monoclinic Sc3As2Se in #15 was studied in GGA-PBEsol, where its calculated band gap equals 0.0 eV.
Within GGA-PBEsol, tetragonal Sc5Bi4Te in #139 (on the lattice of Sc5Bi4Se) is found to have a calculated band gap of 0.0 eV.
Within PBE0-1/3, cubic Ba2UCdO6 in #225 is found to have a calculated smallest direct gap of 5.444 eV.
Within SOGGA11, monoclinic Cu13Co2 in #12 (remark: doubtful: it includes the strain energy of another functional's geometry) is found to have a formation energy of 0.1 eV/atom.
Within PET-OMat-S (machine-learned potential), Ba2LaCoO6 in Fm-3m (-1% biaxial strain in the (001) plane) is found to have an energy relative to the unstrained cell of 2.180 meV/atom and a mean in-plane stress, positive in tension of -2.421 GPa.
tetragonal V5RuGe2 in #115 was studied in HSE06 hybrid DFT (remark: without LO-TO splitting), where its highest zone-center phonon equals 313 cm-1.
Within r2SCAN meta-GGA, tetragonal OsCuC5N6O in #107 is found to have a volume of 21 Å³/atom.
monoclinic PtCoSn in #12 (on the lattice of PtCoGa) was studied in PBEsol+DMFT, where its largest lasting moment of a d shell in the paramagnet equals 0.563 μB, its largest instantaneous moment of a d shell equals 1.421 μB and its mass enhancement of the quasiparticles equals 1.726.
trigonal Zr2MoSiC4 in #156 was studied in HSE06 hybrid DFT, where its calculated band gap equals 0.0 eV.
Cu2CdSiTe4 in Ama2 (+6.75% shear strain between [100] and [010]) was studied in GGA-PBEsol (remark: doubtful: the gap is so narrow that the bands may be inverted), where its electron effective mass equals 0.07 m_e.
orthorhombic Hf2TiCrN4 in #74 (Imma order with 62% unlike pairs) was studied in MACE-MPA-0 (machine-learned potential), where its shear modulus (Hill average) equals 104.0 GPa, its Young's modulus (Hill average) equals 269.3 GPa, its highest zone-centre vibration of the computed cell equals 594.5 cm⁻¹, its energy relative to the Cmmm order equals 1.859 meV/atom, its Poisson's ratio (Hill average) equals 0.295 and its longitudinal speed of sound in a polycrystal equals 5.936 km/s.
Within GGA-PBEsol, C15 ZrCo2 in Fd-3m (+1% biaxial strain in the (001) plane) is found to have a volume of 13 Å³/atom. When unstrained ZrCo2 (Fd-3m) is measured, the volume is 13.89 Å³/atom (diffraction).